First-principles data

compound & space group & system & method & volume per atom [Å^3/atom] & experimental value \\
\hline
ZrNbAl4 & F-43m & -0.5% biaxial strain in the (001) plane & DFT (r2SCAN) & 16.5 & - \\
Na$_{2}$ThAs$_{2}$ & P-3m1, trigonal & +2.4% biaxial strain in the (11-20) plane & vdW-DF-cx & 27.2 & - \\
AgHg$_{2}$GaSe$_{2}$S$_{2}$ & Fmm2, orthorhombic & - & PET-OMAD-S (machine-learned potential) & 24.7 & - \\
YNi$_{3}$Cu$_{2}$ & P6/mmm, hexagonal & - & vdW-DF3-opt2 & 13.6 & - \\
CsRb$_{2}$InBr$_{3}$Cl & Pm, monoclinic & - & DFT (PBEsol) & 39.2 & - \\
Ti$_{3}$In & I4/mmm, tetragonal & +2% uniaxial strain along [001] & MACE-MPA-0 (machine-learned potential) & 18.2 & - \\
TiMoCu & P4/nmm, tetragonal & - & PET-OMat-S (machine-learned potential) & 14.7 & - \\
FeCo$_{2}$Sb & I4/mmm, tetragonal & - & SevenNet-l3i5 (machine-learned potential) & 13.3 & - \\
CrB-type yttrium monosilicide & - & +1.6% uniaxial strain along [100] & DFT (PBEsol) & 21.2 & - \\
W$_{3}$Ge$_{4}$Si$_{2}$ & C222, orthorhombic & - & DFT (r2SCAN) & 14.5 & - \\
silver aluminum ditelluride & Pmn2$_{1}$, orthorhombic & - & DFT (r2SCAN) & 31.1 & AgAlTe2 (I-42d): volume 29.31 Å³/atom (diffraction) \\
CaNi$_{4}$O$_{8}$ & R-3m, rhombohedral & - & HISS & 11.7 & - \\